Calculated properties

compound  space group  system  method  result  experimental value
Cr4SnS8  F-43m  spins tetrahedral  HSEsol  calculated energy band gap 0.61 eV  -
silicon dioxide (SiO2)  Ia-3d  +0.75% biaxial strain in the (111) plane  r²SCAN  volume per atom 17.3 A^3/atom  unstrained SiO2 (P3221): volume 12.56 Å³/atom (diffraction)